HfZrTi2Si4 (Pm), +3% uniaxial strain along [010]; PBEsol; strain energy per atom: 8.579 meV/atom; σ (uniaxial, tension positive): 5.933 GPa
Ti2PN (P4/mmm); PBE; density of states within about 0.2 eV of the Fermi energy: 0.580 states/eV per atom; mean Fermi velocity ⟨vF⟩: 5.166 10⁵ m/s
Mg2Zn2SeTe3 (Fmm2), -0.5% [100] uniaxial strain; LDA; V/N: 28.3 Å³/atom
Ga2Si2O7 (Fd-3m), external pressure of 6 GPa; PBEsol; a-axis length: 9.074 angstrom; volumetric mass density: 5.470 g/cm^3; ⟨dNN⟩: 1.809 angstrom; avg. NN distance at the Ga site (2 neighbors): 1.965 angstrom
Cd3MgSn2O8 (Pm); PBEsol; V/N: 12.3 Å³/atom
HfZr2Ni3 (Amm2), +3.6% [100] uniaxial strain, lateral dimensions fixed; PET-OMat-S (machine-learned potential); strain energy per atom: 12.47 meV/atom; σ (uniaxial, tension positive): 6.495 GPa
half-Heusler lithium zinc nitride; PBEsol+D3; bulk modulus: 105 GPa
wurtzite aluminum monophosphide (P63mc); r2SCAN; C13: 43.96 GPa; C33: 188.4 GPa; C44: 41.42 GPa; VRH Poisson's ratio: 0.265; HV (empirical estimate): 7.642 GPa; polycrystalline longitudinal elastic wave velocity vl: 8.215 km/s; vs measured: AlP (F-43m): microindentation hardness 5.5 GPa
VCl2 (vanadous chloride) (C2/m), under +4.5% shear between [010] and [001]; PET-OMat-S+D3(BJ) (machine-learned potential) (remark: doubtful: it relaxed to a cell whose proportions differ from the given one's by over 8%); strain energy per atom: 0.959 meV/atom; tangential stress: 0.350 GPa
MgIr6Ga6 (P6/mmm), external pressure of 16 GPa; PBEsol; a-axis length: 5.273 angstrom; lattice parameter c: 7.875 angstrom; volumetric mass density: 13.98 g/cm^3; ⟨dNN⟩: 2.491 angstrom; smallest first-neighbour distance of iridium: 2.471 angstrom; first-shell Ir bond distance (max.): 2.746 angstrom
BaPd2Sb2 (P4/mmm); r2SCAN; density of states within about 0.2 eV of the Fermi energy: 0.367 states/eV per atom
1T-HfSe2 (P-3m1), +3% biaxial strain in the (0001) plane; LDA (remark: without LO-TO splitting); highest-frequency Γ mode without LO–TO splitting: 205 cm⁻¹
H2NbBiO6 (R-3); MACE-MPA-0 (machine-learned potential); V/N: 10.1 Å³/atom
Hf4S7Se (P3m1); MACE-MPA-0+D3(BJ) (machine-learned potential); heat of formation: -1.66 eV/atom
ScGa2AlO6 (R3); MACE-MPA-0+D3(BJ) (machine-learned potential) (remark: without LO-TO splitting); highest-frequency Γ mode without LO–TO splitting: 676 cm⁻¹
BeSiAs2 (R3m); revTPSS; heat of formation: -0.15 eV/atom
HInO2 (Pmn21); B3LYP; calculated band gap: 3.99 eV; vs measured: optical gap 3.7 eV (at an unstated temperature, by diffuse reflectance, on a powder)
In2GaAlP4 (P-4m2), +0.5% biaxial strain in the (001) plane; r2SCAN; a-axis length: 4.027 angstrom; lattice parameter c: 11.35 angstrom; volumetric mass density: 4.063 g/cm^3; ⟨dNN⟩: 2.429 angstrom; smallest first-neighbour distance of phosphorus: 2.390 angstrom; first-shell P bond distance (max.): 2.539 angstrom
HgCd2S2Se (P3m1); PBE; lowest zone-centre optic mode frequency (negative when imaginary): 21.37 cm⁻¹
AlB2-type calcium disilicide; LDA (remark: doubtful: it includes the strain energy of another functional's geometry); energy per atom referenced to the R-3m structure: 53.86 meV/atom
Au3In3N2Sb2 (P4mm), external pressure of 2 GPa; MACE-MPA-0 (machine-learned potential); V/N: 20.5 Å³/atom
NaLiSe (P4/nmm); LDA (VWN); conduction-band effective mass: 0.24 m_0
ZnTeO4, sheet; PBE; EA: 6.00 eV
Mn6AlGaC2 (Fm-3m), NM calculation; PBE; density of states within about 0.2 eV of the Fermi energy: 1.801 states/eV per atom; E − EFM (FM-initialized reference): 161.7 meV per Mn atom